DFT results

| Crystal | Symmetry | Case | Method | Remark | Volume [Å³ per atom] | observed |
|---|---|---|---|---|---|---|
| Fe2BiTiO6 | R3, rhombohedral | +1% equibiaxial strain in (0001) | PBEsol | - | 11.4 | - |
| Zn3HgS3Se | P3m1, trigonal | - | optB88-vdW | - | 22.8 | - |
| GaInN2 | P3m1, trigonal | P3m1 configuration, 38% heteroatomic pairs | PBEsol | - | 13.4 | - |
| Sn2CdTe3 | P-3m1, trigonal | - | SevenNet-l3i5 (machine-learned potential) | - | 31.5 | - |
| ZnNa4Te2Cl2 | I4/mmm, tetragonal | - | PBE | - | 28.5 | - |
| Ni9Dy4Si4P | R-3m, rhombohedral | - | PBE | - | 14.3 | - |
| TiW2 | I4/mmm | - | PET-OMat-S (machine-learned potential) | - | 16.2 | - |
| cubic ZrO2 | - | - | PBE | - | 11.2 | volume = 11.34 Å³/atom (diffraction) |
| ZrNbN2 | P-6m2 | +0.5% biaxial strain in the (0001) plane | optB88-vdW | - | 11.6 | - |
| LiBiHf2O6 | Fm-3m | - | MACE-MPA-0 (machine-learned potential) | - | 13.8 | - |
| Ga4Mn | Im-3m, cubic | +1.5% [111] uniaxial strain | PBE | - | 17.9 | - |
| Ga3InAs2Sb2 | Pm, monoclinic | -1% equibiaxial strain in (001) | CHGNet 0.3.0+D3(BJ) (machine-learned potential) | - | 26.7 | - |
| TiZrS4 | P-4m2, tetragonal | under 16 GPa | GFN1-xTB (tight binding) | doubtful: the cell isn't fully relaxed | 16.1 | - |
| In3NPAs | P3m1, trigonal | - | LDA | - | 22.5 | - |
| CuAsCl4 | C2/m, monoclinic | - | r2SCAN+D3(BJ)-ATM | - | 23.0 | - |
| GeSi7 | R3m | - | r2SCAN | - | 20.4 | - |
| AlRbO2 | Fd-3m, cubic | +1.6% equibiaxial strain in (111) | PBEsol | - | 16.9 | unstrained AlRbO2 (Fd-3m): volume = 15.47 Å³/atom (diffraction) |
| BiSb7 | R3m | - | MACE-MPA-0 (machine-learned potential) | - | 33.0 | - |
| 1T-HfSe2 | P-3m1, trigonal | - | optB88-vdW | - | 25.4 | - |
| MoW3Si8 | C2/m, monoclinic | - | PBEsol | - | 13.4 | - |
| AgNaClI | R3m, rhombohedral | under 2 GPa | LDA | - | 23.2 | - |
| CrYBaO4 | Pnma, orthorhombic | - | PBE+U | - | 13.8 | - |
| Ga3PAs2 | I-4m2, tetragonal | - | PBE | - | 22.7 | - |
| Mo3CrS4Se4 | P3m1 | -1.6% uniaxial strain along [11-20] | GFN1-xTB (tight binding) | doubtful: it relaxed to a cell whose proportions differ from the given one's by over 8% | 17.8 | - |
| BiNbLi2O6 | R-3, rhombohedral | - | PBEsol | - | 11.2 | - |
| VTi3Si4 | Pmmm, orthorhombic | - | PBEsol | - | 13.8 | - |
| Zn2LiO3 | C2/c, monoclinic | -0.8% [010] uniaxial strain | PET-OMAD-S (machine-learned potential) | - | 9.1 | - |
| Ga4P3As | R-3m | - | RPBE | - | 18.7 | - |
| CuInAl4S8 | R3m | -0.5% biaxial strain in the (11-20) plane | SevenNet-0 (machine-learned potential) | - | 18.7 | - |
| GaS | R-3m, rhombohedral | +1.2% equibiaxial strain in (0001) | PBE+D3(BJ) | - | 22.2 | unstrained GaS (P63/mmc): volume = 21.57 Å³/atom (diffraction) |
| YLaTe3 | P3m1, trigonal | - | LDA | - | 33.2 | - |
| Ga5P2As3 | Imm2, orthorhombic | - | GFN1-xTB (tight binding) | - | 23.3 | - |